Crystal & Space group & Case & Functional & Volume [Å3/atom] & measured \\
\hline
WC-type MoP & - & (0001) biaxial strain, ε = -2.4% & SevenNet-l3i5 (machine-learned potential) & 14.2 & unstrained MoP (P-6m2): volume = 14.35 Å³/atom (diffraction) \\
CoNi$_4$Si$_{10}$ & R$\bar{3}$m & - & LAK & 13.1 & - \\